First-principles data

When ErHg3 (P63/mmc) is calculated with r2SCAN, the shear modulus is 18 GPa and the Young's modulus is 49 GPa.
When ThNi2Si2 (P4/nmm) is calculated with r2SCAN, the shear modulus is 89 GPa and the Young's modulus is 226 GPa.
When V4WO9 (P-1) is calculated with r2SCAN+U, the shear modulus is 57 GPa and the Young's modulus is 147 GPa.
When YOsSi3 (I4mm) is calculated with PBEsol, the shear modulus is 59 GPa and the Young's modulus is 155 GPa.
When LiTiO2 (P-4m2) is calculated with r2SCAN, the shear modulus is 94 GPa and the Young's modulus is 231 GPa.
When tungsten dioxide (P63/mmc) is calculated with r2SCAN+U, the shear modulus is 54 GPa and the Young's modulus is 136 GPa.
We ran r2SCAN on Rb3Ba4AgHf2Zr2Nb4O24 (Cmm2) and found that its shear modulus is 105 GPa and its Young's modulus is 262 GPa.
When vanadium dioxyfluoride (Cc) is calculated with r2SCAN, the shear modulus is 29 GPa and the Young's modulus is 68 GPa.
When Al2WCN2 (P3m1) is calculated with PBEsol, the shear modulus is 120 GPa and the Young's modulus is 309 GPa.
When epsilon-Cu3Sn (Pmmn) is calculated with r2SCAN, the shear modulus is 46 GPa and the Young's modulus is 122 GPa. Experimentally, Cu3Sn (Pmmn) has a shear modulus of 46.7 GPa (ultrasonic pulse-echo) and a Young's modulus of 108.3 GPa (293 K, static compression test).
We ran r2SCAN on Zn2NiTi3O9 (P-3) and found that its shear modulus is 71 GPa and its Young's modulus is 191 GPa.
When K2ZnV2O7 (P42/mnm) is calculated with r2SCAN+U, the shear modulus is 18 GPa and the Young's modulus is 47 GPa.